DFT results

[DFT-r2SCAN] NiSi2 in Fm-3m, (111) surface, film 15.6 angstroms in thickness: density of states at the Fermi level = 0.334 states/eV per atom
[MACE-MPA-0 (machine-learned potential)] C3NNb2Ti2 in I4/mmm: shear modulus (Hill average) = 184.9 GPa, Young's modulus (Hill average) = 458.6 GPa, highest zone-centre vibration of the computed cell = 666.7 cm⁻¹, energy of mixing from NbTiN2 and NbTiC2 in the P4/mmm structure = -42.38 meV/atom, Poisson's ratio (Hill average) = 0.240, longitudinal speed of sound in a polycrystal = 9.142 km/s
[DFT-PBEsol] rock-salt SSr, (001) surface, film 9.0 angstroms in thickness: surface energy = 0.4 J/m2
[DFT (LDA)] orthorhombic Cd2O4Sn, (010) surface, film 14.9 angstroms in thickness: electron affinity = 5.7 eV
[DFT-PBE] S3SeSnTi in P3m1, Ta at the Ti position, 1/4 substitution (remark: doubtful): net spin moment of the cell = 0.020 μB, largest spin moment on one atom = 0.004 μB
[DFT-PBEsol] ordered Hf0.5Zr0.5TaO4 in I-4 (remark: doubtful): density of states within about 0.4 eV of the Fermi level = 0.609 states/eV per atom
[DFT-PBEsol] Al3Au3Ni2 in P4mm, (110) surface, film 6.9 angstroms in thickness: mean distance to the nearest neighbour = 2.537 Å, distance between the film's outermost nuclei = 4.915 Å, shortest distance between two atoms = 2.340 Å
[revPBE+D3(BJ)] 4H-S2Sn, 2D sheet, 2 layers thick (remark: doubtful): ionization energy = 6.8 eV; vs experiment: S2Sn (P-3m1): ionisation energy 6.44 eV (single crystal, 300 K, slight surface contamination, possible band bending, XPS)
[DFT-PBEsol] ordered Sn0.5Si0.5O2 in P2_1/c: volume = 10 Å³/atom
[SevenNet-l3i5 (machine-learned potential)] AsIn3PSb in Pmm2: bulk modulus = 45 GPa
[revPBE] SnGeTe2 in Cm, (010) surface, 12.9 Å film: surface energy = 0.2 J/m2
[DFT (LDA)] Co4Hf5Ni in P4/mmm, Sc at the Hf position (site 3 of 3), with 10% scandium: density of states within about 0.4 eV of the Fermi level = 0.958 states/eV per atom
[r²SCAN+D3(BJ)] MoS2Se2Ti in P3m1, P at the Se position (next to 3 Ti), 1/8 substitution: lattice constant a = 3.319 Å, lattice constant c = 12.27 Å, mean distance from the doped site to its 3 nearest neighbours = 2.416 Å, change in volume per atom = -1.362 %
[DFT-PBE] L21 MnNi2Sn, (110) surface, film 8.6 angstroms in thickness: net moment = 1.1 μB/atom
[DFT-PBE] InBiF4 in P21: density = 4.979 g/cm³, mean distance to the nearest neighbour = 2.280 Å, lattice constant a = 5.641 Å, lattice constant b = 5.641 Å, lattice constant c = 8.381 Å, β of the conventional cell = 90.23 °
[SevenNet-l3i5+D3(BJ) (machine-learned potential)] ordered In0.375Ga0.125Al0.5N in P1: energy of mixing from GaAlN2 and InAlN2 in the Cm structure = 12.47 meV/atom
[HSE06@PBE] rock-salt NY, (110) surface, film 6.9 angstroms in thickness: theoretical smallest direct gap = 1.919 eV; vs experiment: bulk NY (Fm-3m): smallest direct gap 1.45 eV (powder, optical absorption edge)
[PBE+D3(BJ)] SSeW in R3m, 2D sheet, 4 layers thick (remark: doubtful): work function = 5.6 eV
[r²SCAN+rVV10] Ga2S2Te in I4_1md, (100) surface, film 14.5 angstroms in thickness: surface energy = 0.7 J/m2
[HSE06@PBE] AlGaN2 in Pca21, (100) surface, 13.7 Å film: theoretical band gap = 3.4 eV
[PBE+D3(BJ)] Pt2SSe2Te in Pm, Bi substituting for Te, 1 in 4: substitution energy = 0.2 eV
[DFT-PBEsol] 6H-ZnS in P63mc, Al substituting for Zn (site 2 of 3), 1 in 18: theoretical widest gap near the Fermi level = 1.922 eV, theoretical gap between filled and empty levels = 0.000 eV; vs experiment: undoped ZnS (6H, P63mc): band gap 3.84 eV
[PET-OMat-S+D3(BJ) (machine-learned potential)] Ca3NSb in Pm-3m: volume = 22 Å³/atom; vs experiment: volume 22.87 Å³/atom (diffraction)
[optB88-vdW] AuNiSb2 in P-3m1: density of states within about 0.2 eV of the Fermi level = 0.441 states/eV per atom, mean Fermi velocity = 6.534 10⁵ m/s